Task: estimate the HSE06 result for a sheet of PdPtBr4.
Answer: calculated band gap 2.53 eV

Q: What does r2SCAN+rVV10 give for a neutral W monovacancy (site 3 of 3) in W3NbSe8 [Pmm2, No. 25] (24-atom simulation cell)?
A: The average outward displacement of the defect's nearest neighbors is 0.053 angstrom and the maximum host-atom displacement is 0.158 angstrom.

Task: estimate the PBE0@PBE result for a (110) film of aluminum arsenide (t ≈ 10 Å, outermost As atoms replaced with Sb).
Answer: calculated band gap 1.47 eV

Task: estimate the PBE result for zirconium nitride [Immm, No. 71].
Answer: mean atomic volume 12.1 Å³ per atom
In the lab, ZrN (Fm-3m) shows a volume of 11.99 Å³/atom (diffraction).

Task: estimate the PBE result for a neutral Zr monovacancy (site 2 of 4) in Zr4HfC2N3 [Cm, No. 8] (30-atom simulation cell).
Answer: average outward displacement of the defect's nearest neighbors 0.139 angstrom and maximum host-atom displacement 0.143 angstrom

Q: What does PBEsol give for AgCu2Al3O6 [C2/m]?
A: The formation energy per atom is -2.08 eV/atom.

Task: estimate the PBEsol result for the (001) surface plane of eta-Sn4Au [Ccce, No. 68] (6.5 Å thick film).
Answer: mean nearest-neighbour (NN) spacing 2.693 angstrom, slab thickness between the outermost nuclei 4.792 angstrom and shortest interatomic contact 2.675 angstrom

Task: estimate the PBEsol result for Pb at the In position (site 3 of 4) in ordered In0.8Ga0.2Sb [Cm, No. 8] (1 in every 12 substituted) (remark: doubtful).
Answer: electronic density of states near the Fermi level (within about 0.4 eV) 0.123 states/eV per atom

Q: What does PBEsol give for the (11-20) surface plane of geikielite (magnesium titanate) [R-3, No. 148] (5.1 Å thick film)?
A: The electron affinity is 3.61 eV.

Task: estimate the AM05 result for neutral antisite Ge on the S sublattice in germanium monosulfide [R3m, No. 160] (32-site supercell, μ_Ge at the Ge-rich limit) (remark: doubtful: it includes the strain energy of another functional's geometry).
Answer: energy of formation 1.15 eV

Task: estimate the RPBE result for the (001) surface plane of PdPtGeSi [P2_1/m, No. 11] (6.1 Å thick film) (remark: doubtful).
Answer: electronic density of states near the Fermi level (within about 0.2 eV) 0.429 states/eV per atom

Q: What does PBE give for PtIr [P4/mmm, No. 123]?
A: The electronic density of states near the Fermi level (within about 0.4 eV) is 1.373 states/eV per atom, the Drude plasma energy ħω_p averaged over directions is 8.326 eV, the Drude plasma frequency for light polarized in the basal plane is 8.130 eV, the free-carrier plasma energy in the c direction is 8.706 eV, the orientation-averaged ρλ product is 4.037 10⁻¹⁶ Ω m² and the product of resistivity and electron mean free path in the ab plane is 4.269 10⁻¹⁶ Ω m².

Q: What does HSE06 give for a (10-10) film of Bi2LaLi3 (film thickness ~12 Å) (remark: doubtful: the step to a band edge, which was taken from another method's bands, may not hold here)?
A: The calculated minimum direct energy gap is 0.492 eV.

Q: What does HSE06@PBE give for the (010) surface plane of cotunnite-type calcium hydride [Pnma, No. 62] (7.1 Å thick film)?
A: The ionization energy is 5.21 eV.

Task: estimate the r2SCAN result for Cd at the Bi position in Bi2YO4Cl [P4/mmm, No. 123] (Cd doping level: 25%).
Answer: cell parameter a 3.878 angstrom, unit-cell parameter c 8.832 angstrom and per-atom volume change ΔV/V_0 -0.878 %

Task: estimate the PBE result for a neutral Si monovacancy (site 2 of 3) in ordered Ge1.5Si1.5N4 [Pm, No. 6] (42-atom cell, chemical potentials of the pure elements) (remark: doubtful).
Answer: energy of formation 11.03 eV

Task: estimate the LDA result for the (100) surface of AgCuS [Cmcm] (5.8 Å film).
Answer: electron affinity 4.08 eV

Task: estimate the HSE06@PBE result for a sheet of ordered BiSbSe0.5Te2.5 [Pm, No. 6] (1L) (remark: doubtful).
Answer: ionization energy 5.26 eV

Task: estimate the PBE+D3(BJ) result for the (11-20) surface plane of sodium bismuth sulfide [R-3m, No. 166] (16.1 Å thick film).
Answer: ionization energy 4.78 eV

Q: What does PBEsol give for cubic cesium manganese fluoride?
A: The largest atomic spin magnetic moment is 4.152 μ_B.
When it is measured, the ordered moment is 4.77 μB (for Mn, 10 K, neutron powder diffraction).

Q: What does HSEsol give for a neutral O monovacancy in AgScO2 [P6_3/mmc, No. 194] (32-atom simulation cell)?
A: The calculated widest DOS gap near the Fermi level E_F is 2.215 eV and the calculated occupied-unoccupied gap is 2.215 eV.
Experimentally, undoped AgScO2 (R-3m) has an optical gap of 3.8 eV (powder, diffuse reflectance).

Q: What does PBE give for vanadium at the Hf position in WHfN2 [P-6m2, No. 187] (1 in every 9 substituted)?
A: The cell parameter a is 2.938 angstrom, the unit-cell parameter c is 5.848 angstrom, the ⟨d⟩ from the doped site to its 6 NNs is 2.293 angstrom and the per-atom volume change ΔV/V_0 is -1.523 %.

Task: estimate the HSE06 result for ordered Hf0.5Ti0.5S2 [P-3m1, No. 164].
Answer: calculated widest DOS gap near the Fermi level E_F 0.856 eV and calculated occupied-unoccupied gap 0.856 eV

Q: What does PBE+D3 give for the (10-10) surface plane of WZ indium phosphide (7.1 Å thick film)?
A: The surface energy σ is 0.68 J/m^2.
In experiments on InP (F-43m), the surface energy is 0.86 J/m² ((110) face, fracture surface energy).